Calculated properties

Crystal	Space group	experiment	Functional	Volume [Å³ per atom]
Tl2WCl8	C2/m	-	r²SCAN+rVV10	31
Sr8Sb5Te	I-4	-	r²SCAN+rVV10	35
RaAlSi4O3N5	Cmc21	-	r²SCAN	13
LaRhC2	Amm2	-	r²SCAN	15
Na3Ni2RuO6	C2/m	-	r²SCAN+U	10
FrKPo2	P-6m2	-	r²SCAN+rVV10	53
C4H8F2O6Pb2S2	C2/c	volume = 11.09 Å³/atom (150 K, diffraction)	r²SCAN+rVV10	11
MgIr2Ga	P4/mmm	-	r²SCAN	14